Formula  Space group  Case  Functional  Remark  Volume [Å³/atom]  lab value
Ti2TaAl3  Cmmm  -  PET-OMat-S (machine-learned potential)  -  16  -
TlCrF₆  R3̄  -0.75% biaxial strain in the (0001) plane  LDA  -  12  -
AuCuCoSn  Ama2  -  PET-OMat-S (machine-learned potential)  -  15  -
Mg₂La₂Sb₂C  I4/mmm  -  HSE06  -  25  -
CoAu₂Al₂  I4/mmm  -  EAM (force field)  -  16  -
Sc₂Se₂Te  Immm  -0.5% biaxial strain in the (001) plane  SCAN+rVV10  -  27  -
lead sulfide (PbS)  Pm3̄m  at 3 GPa  r2SCAN  -  23  PbS (Fm-3m) at ambient pressure: volume 25.86 Å³/atom (120 K, diffraction)
Ga₂AlN₃  P3m1  +1% biaxial strain in the (0001) plane  PET-OMat-S (machine-learned potential)  -  12  -
Ba₂SrTlO  P4/mmm  -  HSE06  -  32  -
RuIrCu₂Al₂  Fmm2  -  optB88-vdW  -  14  -
Cs2SnBrCl3I2  Cm  -  PET-OMat-S (machine-learned potential)  -  41  -
Ti₃S₄Te₂  P3m1  -  r²SCAN+D3(BJ)  -  22  -
CaF2-type nickel disilicide  -  -0.75% biaxial strain in the (001) plane  r2SCAN  -  13  unstrained NiSi2 (Fm-3m): volume 13.17 Å³/atom (diffraction)
NiCu₂  Cmcm  -  LDA  -  11  -
Sc3IrZn2  P4/mmm  -  PET-OMat-S (machine-learned potential)  -  18  -
ZrPtS₄  P2/m  -  HSE06+D3  -  21  -
Mg3BN3  P4/mmm  -  SevenNet-l3i5 (machine-learned potential)  -  11  Mg3BN3 (P63/mmc): volume 12.46 Å³/atom (diffraction)
InBiSe₂  C2/c  -  MACE-MPA-0 (machine-learned potential)  -  29  -
Ca₃PtPd₈  R3̄m  -  PET-OMAD-S (machine-learned potential)  -  18  -
Ni₃Sn₄  C2/m  -  r2SCAN  -  18  volume 17.86 Å³/atom (diffraction)
W₂MoSiC₄  P3m1  -1% biaxial strain in the (0001) plane  PET-OMat-S (machine-learned potential)  -  12  -
CaPdO₃  P6₃/mmc  -  BEEF-vdW  -  13  -
ordered Hf₀.₅Zr₀.₅Ta₂MoC₃  Pm  -  PET-OMat-S (machine-learned potential)  -  13  -
nickel selenate (NiSeO₄)  Cmcm  -  optPBE-vdW  not the ground state  12  volume 11.58 Å³/atom (diffraction)
TlSbSe₂  R3̄m  -  PBEsol  -  28  TlSbSe2 (Cmmm): volume 28.21 Å³/atom (diffraction)
ordered Sn₀.₅Ge₀.₅  C2/m  -2.4% biaxial strain in the (010) plane  r2SCAN  -  22  -
C₆H₁₄N₂  P2₁/c  -  PET-MAD-S 1.6+D3(BJ) (machine-learned potential)  -  8  volume 8.56 Å³/atom (170 K, diffraction)
WTiMo₂Te₈  Imm2  -1.2% uniaxial strain along [010]  rev-vdW-DF2  -  25  -
MgMoN₂  R3̄m  -  r2SCAN  -  10  MgMoN2 (P63/mmc): volume 9.68 Å³/atom (298 K, diffraction)
ordered Zr₀.₂Ti₀.₈S₂  P3̄m1  -  LDA  -  18  -
C6H12N2S4  P-1  -  HSE06+D3  -  11  -
ordered Cd₀.₅Zn₀.₅Te₀.₂₅S₀.₇₅  Cm  -  HSE06  -  25  -